Simulation summary

Compound & Symmetry & System & Method & Remark & Result & measured \\
\hline
intermetallic MgHf$_{2}$Au$_{3}$ & P4/mmm & P = 5 GPa & DFT (PBEsol) & - & N(E) within ~0.2 eV of E$_{F}$ 0.714 states/eV per atom & - \\
CsCl-type LuPd & Pm$\bar{3}$m & - & WC & - & N(E) within ~0.2 eV of E$_{F}$ 0.537 states/eV per atom; average band velocity magnitude at E$_{F}$ 8.025 10⁵ m/s & - \\
intermetallic RhIr$_{7}$ & Fm$\bar{3}$m & - & BLYP & - & N(E) within ~0.2 eV of E$_{F}$ 1.139 states/eV per atom; G$_{Hill}$ 172.2 GPa; aggregate Young's modulus Y (VRH) 429.4 GPa; elastic tensor component C$_{11}$ 474.4 GPa; elastic tensor component C$_{12}$ 187.4 GPa; elastic tensor component C$_{44}$ 194.5 GPa & - \\
W$_{3}$S$_{2}$Se$_{4}$ & P3m1 & - & HLE17 & doubtful & N(E) within ~0.2 eV of E$_{F}$ 0.414 states/eV per atom & - \\
HfTiAu2 & P4mm & - & DFT (r2SCAN) & - & N(E) within ~0.2 eV of E$_{F}$ 0.490 states/eV per atom; average band velocity magnitude at E$_{F}$ 4.601 10⁵ m/s & - \\
intermetallic La$_{4}$Mg$_{3}$Ga & R$\bar{3}$m & - & r²SCAN+SOC & - & N(E) within ~0.2 eV of E$_{F}$ 1.053 states/eV per atom & - \\
Y2Rh3Si & R-3m & - & optB88-vdW & - & N(E) within ~0.2 eV of E$_{F}$ 0.525 states/eV per atom & - \\
intermetallic TiZrIn & P6$_{3}$/mmc & - & DFT (r2SCAN) & - & N(E) within ~0.2 eV of E$_{F}$ 1.046 states/eV per atom; direction-averaged ω$_{p}$ 3.563 eV; Drude plasma frequency for light polarized in the basal plane 2.798 eV; ħω_p,c 4.736 eV; orientationally averaged ρλ figure of merit 12.05 10⁻¹⁶ Ω m²; basal-plane ρλ 17.23 10⁻¹⁶ Ω m² & - \\
Mo$_{5}$Ge$_{2}$Si$_{3}$ & P4/mmm & - & DFT (LDA) & - & N(E) within ~0.2 eV of E$_{F}$ 0.970 states/eV per atom & - \\
Heusler ScCu$_{2}$Al & - & - & DFT (LDA) & - & N(E) within ~0.2 eV of E$_{F}$ 0.384 states/eV per atom; average band velocity magnitude at E$_{F}$ 5.737 10⁵ m/s & - \\
A15 V3Ir & Pm-3n & +2.25% shear strain between [001] and [110] & LAK & - & N(E) within ~0.2 eV of E$_{F}$ 0.447 states/eV per atom & - \\
CaIrCoSi$_{2}$ (calcium iridium cobalt silicide) & I$\bar{4}$m2 & - & vdW-DF2 & - & N(E) within ~0.2 eV of E$_{F}$ 0.383 states/eV per atom; G$_{Hill}$ 68.57 GPa; aggregate Young's modulus Y (VRH) 169.5 GPa; elastic tensor component C$_{11}$ 203.1 GPa; elastic tensor component C$_{12}$ 76.21 GPa; elastic tensor component C$_{13}$ 59.99 GPa & - \\
Ga3AlN2P2 & P3m1 & +1.5% uniaxial strain along [11-20], other dimensions held & DFT (PBEsol) & - & N(E) within ~0.2 eV of E$_{F}$ 0.088 states/eV per atom; total energy per atom referenced to zero strain 1.766 meV atom⁻¹; axial stress under uniaxial loading (tensile positive) 2.453 GPa & - \\
intermetallic Ni$_{3}$Sn & I4/mmm & - & r²SCAN+rVV10 & - & N(E) within ~0.2 eV of E$_{F}$ 0.604 states/eV per atom; average band velocity magnitude at E$_{F}$ 4.176 10⁵ m/s & - \\
intermetallic LaYPtZn & Amm2 & - & r²SCAN+SOC & - & N(E) within ~0.2 eV of E$_{F}$ 0.869 states/eV per atom; average band velocity magnitude at E$_{F}$ 3.039 10⁵ m/s & - \\
intermetallic Ti$_{2}$Ag & I4/mmm & [100] axis strained uniaxially by +2% & hybrid DFT (HSE06) & - & N(E) within ~0.2 eV of E$_{F}$ 0.346 states/eV per atom; average band velocity magnitude at E$_{F}$ 5.479 10⁵ m/s; total energy per atom referenced to zero strain 2.390 meV atom⁻¹; axial stress under uniaxial loading (tensile positive) 2.352 GPa & - \\
intermetallic TaWNiCu & Pmmm & - & hybrid DFT (HSE06) & - & N(E) within ~0.2 eV of E$_{F}$ 0.542 states/eV per atom; average band velocity magnitude at E$_{F}$ 4.950 10⁵ m/s; G$_{Hill}$ 75.16 GPa; aggregate Young's modulus Y (VRH) 203.1 GPa; Poisson's ratio from the Hill-averaged bulk and shear moduli 0.351; polycrystalline longitudinal sound velocity 4.745 km/s & - \\
Fe$_{3}$Ge (iron germanide) & Pm$\bar{3}$n & - & DFT (PBEsol) & - & N(E) within ~0.2 eV of E$_{F}$ 0.753 states/eV per atom; spin polarization ratio near the Fermi energy -14.64 %; largest local spin magnetic moment μ$_{spin}$ 2.289 Bohr magnetons & Fe3Ge (Pm-3m): ordered moment 2.2 μB (for Fe, magnetization and Mossbauer spectroscopy) \\
Zr$_{2}$Si$_{2}$TeSe & P4mm & +2% (110) biaxial strain & DFT (r2SCAN) & - & N(E) within ~0.2 eV of E$_{F}$ 0.161 states/eV per atom; total energy per atom referenced to zero strain 6.996 meV atom⁻¹; mean in-plane normal stress in the tension-positive convention 2.483 GPa & - \\
Zn$_{2}$Sb (zinc antimonide) & P6$_{3}$/mmc & - & DFT (LDA) & - & N(E) within ~0.2 eV of E$_{F}$ 0.342 states/eV per atom & - \\
TiIrGe (titanium iridium germanide) & P$\bar{6}$m2 & - & HISS+SOC & - & N(E) within ~0.2 eV of E$_{F}$ 0.486 states/eV per atom; average band velocity magnitude at E$_{F}$ 5.600 10⁵ m/s & - \\
TaSi$_{2}$C$_{3}$ & Imm2 & - & BEEF-vdW & - & N(E) within ~0.2 eV of E$_{F}$ 0.366 states/eV per atom & - \\
HgScAu$_{2}$Si$_{2}$ (mercury scandium gold silicide) & P$\bar{6}$m2 & +3% (0001) biaxial strain & M06-SX & - & N(E) within ~0.2 eV of E$_{F}$ 0.240 states/eV per atom & - \\
intermetallic HgSn & Pm$\bar{3}$m & - & HSE03 & - & N(E) within ~0.2 eV of E$_{F}$ 0.388 states/eV per atom; average band velocity magnitude at E$_{F}$ 14.31 10⁵ m/s & - \\